Simulation summary

InAuLa (space group No. 189) by PBE → volume per atom 26 Å^3/atom; vs lab value: volume 24.79 Å³/atom (diffraction)
NaMnSe2 (space group I-42d) by PBE → highest magnetic moment on any atom 3.28 Bohr magnetons, magnetic polarization J 0.00 T, abs(P(E_F)) 0.0 %, energy of the lowest non-ferromagnetic order relative to the ferromagnetic state -59 meV per magnetic atom
RuVO5 (space group Cmcm) by r2SCAN+U → volume per atom 15 Å^3/atom
PaPt3 (space group P63/mmc) by r2SCAN → magnetic moment 0.0 μB per atom
Pd4Se (space group No. 114) by r2SCAN → compression modulus 149 GPa
Fe4CoMgO8 (space group No. 160) by DFT (HSE06) → energy gap E_g of the HSE06 starting point for one-shot GW 2.08 eV
CsScSe2 (space group R-3m) by r2SCAN+rVV10 → magnetic moment 0.0 μB per atom
TiSrTeO6 (space group No. 149) by HSE06 → calculated direct gap E_g^dir 4.58 eV, mass density 4.77 g/cm3, decomposition energy (negative if stable) -39 meV atom⁻¹